Q: What does PBE give for RuSi2 (Fm-3m) (on the lattice of CoSi2) (remark: without LO-TO splitting)?
A: The ω_max(Γ) is 384 cm⁻¹.

Task: estimate the r2SCAN result for CsCl-type CoFe.
Answer: atomic volume 11.4 A^3/atom
Experimentally, it has a volume of 11.66 Å³/atom (diffraction).

Task: estimate the rev-vdW-DF2 result for ReNbTe4 (#156) (at p = 3 GPa).
Answer: atomic volume 24.0 A^3/atom

Task: estimate the PET-OMat-S+D3(BJ) (machine-learned potential) result for WMoS2Se2 (#187) ((0001)-plane biaxial strain: +2%).
Answer: atomic volume 19.2 A^3/atom